Q: What does DD-r²SCANH give for ScOCl (P4/nmm)?
A: The computed bandgap is 6.82 eV.

Q: What does r²SCAN give for HfAuGa (P-6m2, No. 187)?
A: The computed bandgap is 0.00 eV.

Task: estimate the HSE result for LuTiNbO6 (Imm2).
Answer: computed bandgap 2.87 eV

Q: What does HSE give for HoZnBiO (P4/nmm) (remark: 4f levels left out)?
A: The computed bandgap is 0.42 eV.

Q: What does HSE give for NaSH (P4mm, No. 99)?
A: The computed bandgap is 3.50 eV.

Q: What does HSE give for ZrNI (C2/c, No. 15)?
A: The computed bandgap is 2.59 eV.

Task: estimate the r²SCAN result for WZn7 (Fm-3m, No. 225).
Answer: computed bandgap 0.00 eV

Task: estimate the r²SCAN+rVV10 result for PtSc6Cl10 (P-1, No. 2).
Answer: computed bandgap 0.74 eV

Task: estimate the HSE result for Cs2SrHgBr6 (I4/m).
Answer: computed bandgap 3.31 eV

Task: estimate the HSE result for PbP2N4 (Cm, No. 8).
Answer: computed bandgap 3.52 eV

Q: What does DD-r²SCANH with spin-orbit coupling give for Cs4SnSiP4 (C2)?
A: The computed bandgap is 2.34 eV.

Q: What does r²SCAN give for CaCd2P2 (P-3m1)?
A: The computed bandgap is 1.31 eV.
Experimentally, CaCd2P2 (P-3m1) has a band gap of 1.58 eV (powder, photoluminescence).